First-principles data

ordered CuMgAs$_{0.25}$P$_{0.75}$ [P-43m, #215] by DFT-PBEsol => reciprocal of the direction-averaged inverse hole effective mass 0.154 m_0
WNi2Al [Fm-3m], on the lattice of TiNi2Al by DFT-PBEsol => density of states within about 0.2 eV of the Fermi energy 0.634 states/eV per atom, mean Fermi speed 4.093 10⁵ m/s, Hill-averaged shear modulus G$_{H}$ 55.66 GPa, Hill-averaged Young's modulus 155.1 GPa, c$_{11}$ 263.8 GPa, c$_{12}$ 231.7 GPa
In$_{3}$GaAl$_{2}$P$_{6}$ [P3m1, #156], +1.12% shear deformation between [11-20] and [0001] by PET-OMat-S+D3(BJ) (machine-learned potential) => energy difference ΔE with respect to the unstrained lattice 0.331 meV atom⁻¹, shearing stress (τ) 0.390 GPa
BaAl$_{2}$ [P4/nmm, #129] by DFT-r2SCAN => formation enthalpy -0.3 eV/atom
ZrSi2C3 [P63mc] by DFT-PBEsol (remark: doubtful) => direction-averaged optical dielectric constant 13.77, mean long-wavelength refractive index 3.711
W4Te3S5, sheet by SCAN => calculated bandgap 0.0 eV
Fe$_{3}$Co$_{2}$Pt [P4/mmm, #123], -2.25% (001) biaxial strain by DFT-PBEsol (remark: doubtful) => energy difference ΔE with respect to the unstrained lattice 3.662 meV atom⁻¹
Co [Fm-3m, #225], -1.2% (001) biaxial strain by DFT-PBE => calculated bandgap 0.0 eV; vs measured: unstrained Co (A1, Fm-3m): band gap 0 eV (metallic, no gap)
Pt3GeSi [Cmcm], -1% biaxial strain in the (001) plane by MACE-MPA-0 (machine-learned potential) => volume per atom 16 Å³ per atom
Ba2SrPBi [P4/mmm] by DFT (LDA) => c$_{44}$ 9.36 GPa, Poisson's ratio (Voigt–Reuss–Hill average) 0.290, isotropic aggregate V$_{P}$ 3.365 km s⁻¹, isotropic aggregate V$_{S}$ 1.829 km s⁻¹, Debye characteristic temperature from elastic data 183.7 K
Eu$_{2}$FeC$_{4}$ [Ibam, #72] by PBE+U => net spin moment 1.8 μ_B/atom
Tm2CrPtGe2 [Pmmn] by DFT-PBE => volume per atom 19 Å³ per atom
trigonal Se, -1% (0001) biaxial strain by PBE+D3(BJ) => calculated direct gap E$_{g}$,dir 0.409 eV; vs measured: unstrained Se (P3221): smallest direct gap 1.95 eV (at an unstated temperature)
Pd$_{3}$Cu$_{3}$Sn$_{2}$ [R-3m, #166], keeping the Co$_{3}$Cu$_{3}$Sn$_{2}$ lattice by DFT-PBE => mean distance to the closest neighbouring atom 2.549 angstrom, average distance from the Pd site to the atoms in its nearest-neighbour shell 2.759 angstrom
ordered Mg$_{0.5}$Zn$_{0.5}$Se [R-3m, #166], [0001] axis strained uniaxially by +2% by DFT-PBE => volume per atom 20 Å³ per atom
TaNbO$_{5}$ [P2/m, #10], +2.4% (001) biaxial strain by DFT-PBEsol => calculated direct gap E$_{g}$,dir 2.570 eV
ordered YSc$_{0.5}$In$_{0.5}$N$_{2}$ [R3m, #160], +2.4% (11-20) biaxial strain by WC => electron effective mass 0.34 m_0
CdMnS$_{2}$ [Cm, #8], +2.4% uniaxial deformation along [100], cell otherwise fixed by DFT-PBE => maximum atom-resolved spin moment 4.218 Bohr magnetons, energy difference ΔE with respect to the unstrained lattice 3.150 meV atom⁻¹, uniaxial stress (tension positive) 1.885 GPa
WS$_{3}$ [P-42$_{1}$m, #113] by rev-vdW-DF2 => calculated bandgap 0.6 eV
Cd2SnGeAs4 [Aem2] by DFT (LDA) => formation enthalpy 0.0 eV/atom
CaTl$_{2}$Si$_{2}$ [P4mm, #99], -0.5% (110) biaxial strain by DFT-PBEsol => out-of-plane strain normal to (110) 0.308 %
WIr$_{3}$O$_{8}$ [R-3, #148], -1.2% (0001) biaxial strain by DFT-PBEsol => out-of-plane strain normal to (0001) 1.191 %
ilmenite-type MnSnO$_{3}$, +1.5% shear deformation between [11-20] and [0001] by DFT-PBEsol (remark: not the ground state) => net spin moment 1.0 μ_B/atom
TiMoRh$_{3}$Co$_{3}$ [P4mm, #99], +1.6% (001) biaxial strain by DFT (LDA) => density of states within about 0.2 eV of the Fermi energy 0.892 states/eV per atom